| formula | symmetry | case | theory | remark | result | measured |
|---|---|---|---|---|---|---|
| Th2S2SeH2 | - | arsenic dopant on a selenium site in a sheet, 1 out of 4 | GGA-PBEsol | - | substitutional energy 2.5 eV | - |
| WSSe | Pnnm | - | sX-LDA | - | computed direct band gap 1.573 eV | WSSe (alloy, P63/mmc): optical gap = 1.77 eV (1 layer, micro-photoluminescence peak) |
| Ca2Zn3Ga4Al | P-4m2 | neutral zinc-on-gallium antisite defect (site 2 of 3), supercell size: 40 atoms | v2-sregTM | - | electronic DOS in a window of about ±0.4 eV centered on the Fermi energy 0.291 states/eV per atom | - |
| Nb5Cr4Fe(110) | P4/mmm | 4.3 Å thick film | r²SCAN+rVV10 | - | net magnetic moment μ 0.9 Bohr magnetons per atom | - |
| Cu3PS4 (copper thiophosphate) | I-42m | arsenic dopant on a phosphorus site, 1 out of 4 | r2SCAN meta-GGA | - | unit-cell parameter a 5.207 Å; c 10.25 Å; avg. dopant–NN distance (4 neighbors) 2.237 Å; per-atom volume change ΔV/V0 1.410 % | - |
| Mg4Sc5Rh(110) | P4/mmm | 9.2 Å thick film | r2SCAN meta-GGA | - | vacuum work function 3.5 eV | - |
| InGaP2(11-20) | R-3m | 9.9 Å thick film | vdW-DF3-opt2 | - | electron affinity χ 4.3 eV | - |
| Pt3AuSb8 | R-3 | tin dopant on an antimony site (next to 1 Au, 2 Pt and 1 Sb), 1 out of 16 | r²SCAN+SOC | doubtful: it includes the strain energy of another functional's geometry | substitutional energy -0.1 eV | - |
| TlSe-type InGaTe2 | I4/mcm | Co substituting for In, 1 in 8 | HSE06 hybrid DFT | - | computed largest energy gap near the Fermi level 0.525 eV; computed HOMO-LUMO gap 0.525 eV; net spin magnetisation per cell 2 μB; largest on-site spin moment 1.987 μB | - |
| Cu2GeSe3 | Cc | - | r2SCAN meta-GGA | - | atomic volume 22 Å3/atom | volume = 21.48 Å³/atom (293 K, diffraction) |
| KSe (dipotassium diselenide) | P-62m | neutral selenium monovacancy (site 1 of 2), potassium-rich, 36 atoms/cell | r2SCAN meta-GGA | - | E_f -1.3 eV | - |
| CdZn4Se4Te | R3m | - | r2SCAN meta-GGA | - | formation energy from the elements -0.7 eV/atom | - |
| AuNbS3 | P21/m | - | r²SCAN+D3(BJ) | - | computed VBM–CBM gap 0.2 eV | - |
| BaScIrO6 | P312 | - | DFT-LDA | - | electronic DOS in a window of about ±0.4 eV centered on the Fermi energy 0.675 states/eV per atom; DOS spin polarization near EF 14.20 %; largest on-site spin moment 0.594 μB | - |
| AuCu4Sn | F-43m | In substituting for Sn, 1 in 4 | PET-OMAD-S (machine-learned potential) | - | substitutional energy -0.2 eV | - |
| La5Pt2Sn | Fmmm | neutral La-on-Pt antisite (site 1 of 2), 32-atom cell, from the pure elements | HSE06 hybrid DFT | doubtful: it includes the strain energy of another functional's geometry | E_f 3.9 eV | - |